First-principles data

With PET-OMAD-S+D3(BJ) (machine-learned potential), we obtain for monoclinic Sc2InYN4 [C2/m, #12] an average volume per atom of 12 Å³ per atom.
With LDA, we obtain for Cl [P21/c] (at 3 GPa) an average volume per atom of 20 Å³ per atom. In experiments on Cl (Cmce) at ambient pressure, the volume is 29.12 Å³/atom (160 K, diffraction).
With PET-MAD-S 1.6+D3(BJ) (machine-learned potential), we obtain for H [P63/mmc] (at 2 GPa) an average volume per atom of 7 Å³ per atom.
With HSE06, we obtain for BaZnGa2Al [I-4m2] (+1% uniaxial strain along [001]) an average volume per atom of 22 Å³ per atom.
Calculations on MgHg3S4 [P3m1] with vdW-DF-cx yield an average volume per atom of 25 Å³ per atom.
Calculations on trigonal ordered HgBe2S1.5Se1.5 [P3m1, #156] with r²SCAN yield an average volume per atom of 19 Å³ per atom.
With MACE-MPA-0 (machine-learned potential), we obtain for Zn2HgSeTe2 [Cm] an average volume per atom of 30 Å³ per atom.
With optB88-vdW, we obtain for AgGa3As2Te2 [P-4m2] an average volume per atom of 28 Å³ per atom.
Calculations on hexagonal Ba2LiAuAs2 [P-6m2, #187] with GGA-PBEsol yield an average volume per atom of 26 Å³ per atom.
Calculations on tetragonal BaMg3La2 [P4/mmm, #123] with GGA-PBEsol yield an average volume per atom of 33 Å³ per atom.
Calculations on hexagonal La2Pd2SiAs [P-6m2, #187] with r²SCAN yield an average volume per atom of 23 Å³ per atom.
With r²SCAN, we obtain for rhombohedral Ag3TaSSe3 [R3m, #160] (-1.5% biaxial strain in the (0001) plane) an average volume per atom of 29 Å³ per atom.
With SevenNet-0 (machine-learned potential), we obtain for tetragonal CoSn2 [I4/mcm, #140] an average volume per atom of 19 Å³ per atom. In the lab, CoSn2 (I4/mcm) shows a volume of 18.42 Å³/atom (diffraction).
With GGA-PBEsol, we obtain for tetragonal Ir2PdGa3 [P4/mmm, #123] an average volume per atom of 14 Å³ per atom.
With r²SCAN+SOC, we obtain for hexagonal AuZn5 [P-62m, #189] (at 2.5 GPa) an average volume per atom of 14 Å³ per atom.
Calculations on orthorhombic ScPd2 [Fddd, #70] with LDA yield an average volume per atom of 16 Å³ per atom.
Calculations on tetragonal ZrTiSi [I4/mmm, #139] with HSE06 yield an average volume per atom of 17 Å³ per atom.
With LDA, we obtain for B2 CsI (at 2 GPa) an average volume per atom of 39 Å³ per atom. Measurements on CsI (Pm-3m) at ambient pressure find a volume of 47.62 Å³/atom (diffraction).
Calculations on orthorhombic Ca2ThS4 [Cmmm, #65] (-4.5% uniaxial strain along [001]) with MS-PBEl yield an average volume per atom of 28 Å³ per atom.
Calculations on rhombohedral B6P [R-3m, #166] (at 5 GPa) with GGA-PBEsol yield an average volume per atom of 8 Å³ per atom.
Calculations on Ir2CoNi [C2/m] (-0.75% uniaxial strain along [100]) with r²SCAN yield an average volume per atom of 13 Å³ per atom.
Calculations on SnGe5Si2 [P3m1] with GFN1-xTB (tight binding) yield an average volume per atom of 25 Å³ per atom.
With revPBE0, we obtain for Hg2Cd4SeTe5 [P3m1] an average volume per atom of 35 Å³ per atom.
Calculations on tetragonal Nb2Pd [I4/mcm, #140] with r²SCAN yield an average volume per atom of 17 Å³ per atom.